Ho2O3 (Ia-3): theory against experiment

### Formation energy
| source | value | notes |
|---|---|---|
| r²SCAN+rVV10 | -4.001 eV/atom | calculated |
| DFT-r2SCAN | -3.945 eV/atom | calculated |
| measured | -1881 kJ/mol, or -3.899 eV/atom | formation enthalpy, C-type |

### Transverse speed of sound
| source | value | notes |
|---|---|---|
| DFT-r2SCAN | 2.85 km/s | calculated |
| measured | 2.793 km/s | Mn2O3 type, polycrystal, 298 K, resonance |

### Debye temperature
| source | value | notes |
|---|---|---|
| DFT-r2SCAN | 389 K | calculated |
| measured | 376.9 K | Mn2O3 type, polycrystal, 298 K, from elastic constants |

### Density
| source | value | notes |
|---|---|---|
| r²SCAN+rVV10 | 8.68 g/cm³ | calculated |
| DFT-r2SCAN | 8.61 g/cm³ | calculated |
| measured | 8.414 g/cm³ | Mn2O3 type, 298 K, X-ray |
| measured | 8.41 g/cm³ | cubic, theoretical density |
| measured | 8.36 g/cm³ | cubic |

### Highest zone-center phonon (calculated without LO-TO splitting)
| source | value | notes |
|---|---|---|
| DFT-r2SCAN | 603 cm⁻¹ | calculated |
| measured | 590 cm⁻¹ | powder, Raman |

### Shear modulus
| source | value | notes |
|---|---|---|
| DFT-r2SCAN | 70 GPa | calculated |
| r²SCAN+rVV10 | 70 GPa | calculated |
| measured | 65.54 GPa | polycrystal, sonic resonance |
| measured | 65.5 GPa | extrapolated to zero porosity, at room temperature, by sonic resonance, on a polycrystal |
| measured | 66.9 GPa | ceramic, 298 K, extrapolated to zero porosity |

### Young's modulus
| source | value | notes |
|---|---|---|
| DFT-r2SCAN | 183 GPa | calculated |
| r²SCAN+rVV10 | 183 GPa | calculated |
| measured | 169.4 GPa | polycrystal, sonic resonance |
| measured | 175 GPa | - |

### Volume
| source | value | notes |
|---|---|---|
| r²SCAN+rVV10 | 14.45 Å³/atom | calculated |
| DFT-r2SCAN | 14.58 Å³/atom | calculated |
| measured | 14.91 Å³/atom | diffraction |
| measured | 14.80 Å³/atom | diffraction |
| measured | 14.91 Å³/atom | diffraction |

### Poisson's ratio
| source | value | notes |
|---|---|---|
| DFT-r2SCAN | 0.31 | calculated |
| measured | 0.29 | 293 K |

### Bulk modulus
| source | value | notes |
|---|---|---|
| DFT-r2SCAN | 159 GPa | calculated |
| r²SCAN+rVV10 | 163 GPa | calculated |
| measured | 134 GPa | 293 K |
| measured | 155 GPa | powder, equation of state |
| measured | 133.7 GPa | Mn2O3 type, polycrystal, 298 K, isothermal, resonance |